Simulation summary

compound  symmetry  system  method  remark  result  lab value
Mn$_{2}$STe  Pm, #6  -  PBEsol  doubtful  cell parameter a 6.491 Å  -
ZnCd$_{6}$SeTe$_{6}$  Cm, #8  -  PET-OMAD-S (machine-learned potential)  -  formation energy from the elements -0.40 eV per atom  -
Heusler SnMnNi$_{2}$  -  -2.25% (111) biaxial strain  PBEsol  -  cell parameter a 5.912 Å; ρ$_{calc}$ 9.365 g/cc; average distance from each atom to its closest neighbor 2.530 Å; minimum first-shell coordination distance d$_{min}$ of Mn 2.523 Å; longest Mn–X distance (X = first-shell neighbor) 2.669 Å; strain perpendicular to the (111) plane 1.910 %  unstrained SnMnNi2 (L2_1 (Heusler), Fm-3m): a = 6.048 Å
Hf5ZrN6  P-62m  +1.5% uniaxial strain along [0001]  PBE  -  cell parameter a 5.467 Å; c 5.541 Å; ρ$_{calc}$ 12.36 g/cc; average distance from each atom to its closest neighbor 2.280 Å; minimum first-shell coordination distance d$_{min}$ of N 2.275 Å; longest N–X distance (X = first-shell neighbor) 2.307 Å  -
lutetium iron carbide LuFe$_{2}$C  P6$_{2}$22, #180  -  PBE  -  magnetic moment per atom 0.65 μB per atom  -
Ta2O5  C2/m  started as C2/m  HSE06@PBE  -  calculated E$_{g}$^dir 5.137 eV  Ta2O5 (Amm2): band gap = 4.0 eV (powder, diffuse reflectance)
Ge3Si2C  P3m1  -  PBEsol  -  cell parameter a 3.715 Å; c 9.147 Å; ρ$_{calc}$ 4.346 g/cc; average distance from each atom to its closest neighbor 2.166 Å; minimum first-shell coordination distance d$_{min}$ of Si 1.891 Å; longest Si–X distance (X = first-shell neighbor) 2.407 Å  -
cubic CdS  F$\bar{4}$3m, #216  -2% (001) biaxial strain  Stillinger-Weber (force field)  -  volume 24.2 Å3/atom  unstrained CdS (F-43m): volume = 24.81 Å³/atom (diffraction)
hafnium platinum sulfide HfPtS$_{4}$  P2/m, #10  -  PBE+D3(BJ)  -  directionally averaged hole effective mass (harmonic mean) 0.573 m_e  -
ScAg intermetallic  Pm$\bar{3}$m, #221  keeping the LaAg lattice  PET-OMat-S (machine-learned potential)  without LO-TO splitting  highest-frequency Γ mode without LO–TO splitting 44 cm-1  -
TeMoO6  -  sheet  LDA  doubtful  vacuum work function 8.24 eV  -
LaYAl2O6  R32  +2.4% uniaxial strain along [0001]  PBEsol  -  average transverse strain -0.434 %  -